palmierite-type strontium orthovanadate, -1.5% [1-100] uniaxial strain
functional: MACE-MPA-0 (machine-learned potential)
strain-induced change in total energy: 0.776 meV/atom
uniaxial stress σ (positive in tension): -1.144 GPa

C22H18Cl2N2Pd (P-1, no. 2), at 4 gigapascals
functional: rVV10
V/N: 8.6 A^3/atom
measured: C22H18Cl2N2Pd (P-1) at ambient pressure: volume 10.53 Å³/atom (200 K, diffraction)

RhCu5 (Amm2, no. 38)
functional: DFT-r2SCAN
electronic density of states near the Fermi level (within about 0.2 eV): 0.579 states/eV per atom
ΔE (vs. C2/m phase): 23.46 meV/atom

C6H14Fe2N4O4Te2 (P-1, no. 2)
functional: HISS
remark: doubtful
average electron effective mass: 6.34 m0

Cu6TaVTe8 (P-4m2, no. 115)
functional: DFT-HSE06
ΔHf: -0.38 eV atom⁻¹

ordered MoTe1.75Se0.25 (Cm, no. 8)
functional: rev-vdW-DF2
V/N: 24.8 A^3/atom

Hf2RuPdP2 (P-4m2, no. 115)
functional: TPSS
V/N: 17.7 A^3/atom

Mn3FeNi4 (I4/mmm, no. 139)
functional: DFT-r2SCAN
electronic density of states near the Fermi level (within about 0.2 eV): 0.500 states/eV per atom
spin polarisation in the vicinity of the Fermi level: -47.59 %
maximum atom-resolved spin moment: 3.688 μB

Ag12Ga3Au (Fmm2, no. 42)
functional: PET-MAD-S 1.6 (machine-learned potential)
bulk elastic modulus: 85 GPa

Mn2AgAl3 (P4/mmm), -4.5% uniaxial strain along [001], other dimensions held
functional: DFT-PBEsol
uniaxial stress σ (positive in tension): -6.184 GPa

LaVMnP2 (I-4m2, no. 119)
functional: rVV10
remark: doubtful
mL (most magnetic element): 0.030 μB
Poisson's ratio (Hill): 0.318
longitudinal acoustic velocity (polycrystalline average): 4.991 km s⁻¹
transverse elastic wave velocity in the polycrystal: 2.579 km s⁻¹
Debye temperature ΘD from the average sound velocity: 329.4 K

Sr2Cu2O5 (Pbam), +2.4% uniaxial strain along [100], other dimensions held
functional: r2SCAN+SOC
electronic density of states near the Fermi level (within about 0.4 eV): 0.485 states/eV per atom